DFT results

YZnGa (Imm2), uniaxial [001] strain of -2% / r2SCAN meta-GGA / density of states within about 0.2 eV of the Fermi level 0.569 states/eV per atom
Ta2Sn2S7Se (P3m1), [11-20], [1-100] shear strain component = +4.5% / DFT-LDA / computed band gap 0.00 eV
yttrium disulfide (P21/c) / DFT (PBEsol) / bulk modulus 90 GPa
NiH3 (Pm-3m) / DFT (PBEsol) / volume 4.6 Å³/atom
AgCo4MnSe8 (F-43m) / PET-OMat-S (machine-learned potential) / shear modulus (Hill average) 30.41 GPa / Young's modulus (Hill average) 80.43 GPa / elastic constant C11 105.0 GPa / elastic constant C12 60.65 GPa / elastic constant C44 37.56 GPa / Poisson's ratio (Hill average) 0.322
ytterbium orthovanadate (I41/amd) / mBJ (remark: 4f levels left out) / computed band gap 4.00 eV; vs lab value: optical gap = 3.79 eV (at an unstated temperature, by optical absorption, on a single crystal)
MgSn3N4 (I4/mmm) / WC / density of states within about 0.2 eV of the Fermi level 0.205 states/eV per atom
Co4ZnIn3 (P4/mmm) / HSE06 hybrid DFT / lowest optical phonon at the zone centre (negative if imaginary) 82.23 cm⁻¹